MgHgZnCdTe4 (space group Cm), -2% biaxial strain in the (010) plane / PBEsol (remark: without LO-TO splitting) / top zone-centre optical mode 258 1/cm
Hf2PtS5Se (space group P3m1), -1% uniaxial strain along [1-100] / r2SCAN+D3(BJ) (remark: without LO-TO splitting) / top zone-centre optical mode 339 1/cm
PtCuSb2 (space group P-3m1) / PBEsol (remark: without LO-TO splitting) / top zone-centre optical mode 217 1/cm
Ti3PtCo2 (space group P4/mmm) / PET-OMat-S (machine-learned potential) (remark: without LO-TO splitting) / top zone-centre optical mode 280 1/cm
In3AlAs2Sb2 (space group P3m1), at 4 GPa / PBEsol (remark: without LO-TO splitting) / top zone-centre optical mode 348 1/cm
KNa2As (space group Fm-3m) / HSE12 (remark: without LO-TO splitting) / top zone-centre optical mode 167 1/cm
HgSe (space group P3221), -2.25% uniaxial strain along [1-100], other dimensions held / HSE06 (remark: without LO-TO splitting) / top zone-centre optical mode 237 1/cm; vs experiment: unstrained HgSe (F-43m): highest zone-centre phonon 133 cm⁻¹ (90 K, Raman scattering)
Ga2N (space group R-3m) / PET-MAD-S 1.6 (machine-learned potential) (remark: without LO-TO splitting) / top zone-centre optical mode 281 1/cm